DFT results

SevenNet-0 (machine-learned potential) run on As2Pb2O7 (space group Fd-3m) finished: volume = 13.0 Å³/atom
PET-MAD-S 1.6 (machine-learned potential) run on Cd3Zn3S4Se2 (space group P3m1) finished: volume = 23.4 Å³/atom
PBE run on Ge3Si7 (space group Cm), +2.4% uniaxial strain along [100] finished: volume = 21.8 Å³/atom
PBEsol run on CoNiAl2 (space group P2/m), (010)-plane biaxial strain: -0.75% finished: volume = 12.0 Å³/atom
AM05 run on TiSiO4 (space group Cmmm) finished: volume = 9.2 Å³/atom
PBEsol run on Pb3HfZr2S9 (space group Cmmm) finished: volume = 24.5 Å³/atom
PBE run on ordered Mg0.25Cd0.75Se0.5Te0.5 (space group P3m1) finished: volume = 32.3 Å³/atom
PET-OMat-S (machine-learned potential) run on Ir3CuAl12 (space group Pmm2) finished: volume = 15.6 Å³/atom
SevenNet-l3i5 (machine-learned potential) run on PtCoGe2 (space group Pmc21) finished: volume = 14.9 Å³/atom
PBE run on MgO (space group Fm-3m), (111)-plane biaxial strain: -2.4% finished: volume = 9.2 Å³/atom [experiment: unstrained MgO (Fm-3m): volume = 9.35 Å³/atom (300 K, diffraction)]
PBE+D3(BJ) run on CuSe (space group Cmcm) finished: volume = 19.3 Å³/atom [experiment: CuSe (P63/mmc): volume = 19.31 Å³/atom (diffraction)]
r2SCAN run on B3 ZrC finished: volume = 16.5 Å³/atom [experiment: ZrC (Fm-3m): volume = 12.98 Å³/atom (298 K, diffraction)]
PET-OMat-S+D3(BJ) (machine-learned potential) run on 1T-SnSe2, uniaxial [1-100] strain of -1.5% finished: volume = 25.6 Å³/atom [experiment: unstrained SnSe2 (P-3m1): volume = 25.64 Å³/atom (diffraction)]
revPBE+D3(BJ) run on RbNaO8I2 (space group R-3m) finished: volume = 18.1 Å³/atom
revPBE run on cubic CsO4Cl, (111)-plane biaxial strain: +2.4% finished: volume = 23.7 Å³/atom [experiment: unstrained CsO4Cl (F-43m): volume = 21.01 Å³/atom (diffraction)]
PET-OMat-S (machine-learned potential) run on Sc2GaN3 (space group P-3m1) finished: volume = 11.0 Å³/atom
r2SCAN+D3(BJ)-ATM run on TiSiC2 (space group R3m), uniaxial [0001] strain of +1.6% finished: volume = 11.7 Å³/atom
LDA run on MoSSe (space group P-6m2), -1% uniaxial strain along [0001] finished: volume = 18.0 Å³/atom
EAM (force field) run on TiMoAl4 (space group Amm2), (010)-plane biaxial strain: +2% (remark: doubtful: it relaxed to a cell whose proportions differ from the given one's by over 8%) finished: volume = 17.5 Å³/atom
rigid-ion Morse (force field) run on Gd2O3 (space group Ia-3) finished: volume = 15.8 Å³/atom [experiment: volume = 15.80 Å³/atom (293 K, diffraction)]
r2SCAN run on ordered In0.25Ga0.25Al0.5Sb (space group Pmm2) finished: volume = 30.6 Å³/atom
WC run on LaZn2AlAs (space group P4/nmm) finished: volume = 19.9 Å³/atom
Stillinger-Weber (force field) run on ordered CdSe0.4Te0.6 (space group R3m) finished: volume = 31.4 Å³/atom
PET-OMat-S (machine-learned potential) run on MnCo6Pt (space group P4/mmm), +1% uniaxial strain along [110] finished: volume = 11.8 Å³/atom
SevenNet-0+D3(BJ) (machine-learned potential) run on ordered HfS1.2Se0.8 (space group Cm), (001)-plane biaxial strain: -1% finished: volume = 22.1 Å³/atom
MACE-MPA-0 (machine-learned potential) run on ordered Hf0.25Zr0.75Si0.75Ge0.25 (space group Pm) finished: volume = 17.8 Å³/atom
MACE-MPA-0 (machine-learned potential) run on SnSi2O6 (space group C222), uniaxial [010] strain of -1.2% finished: volume = 16.4 Å³/atom
PET-OMat-S (machine-learned potential) run on Ba3Au2 (space group R-3) finished: volume = 39.4 Å³/atom
r2SCAN run on LiTi3O4 (space group Cmmm), at 10 GPa finished: volume = 8.7 Å³/atom
PBEsol run on ordered Ti2Al0.5In0.5N (space group P-6m2) finished: volume = 13.5 Å³/atom
PBE run on Cd7Ge (space group P4/mmm) finished: volume = 21.8 Å³/atom
PET-OMAD-S (machine-learned potential) run on L12 Ni3Ge (space group Pm-3m), at 2 GPa finished: volume = 10.8 Å³/atom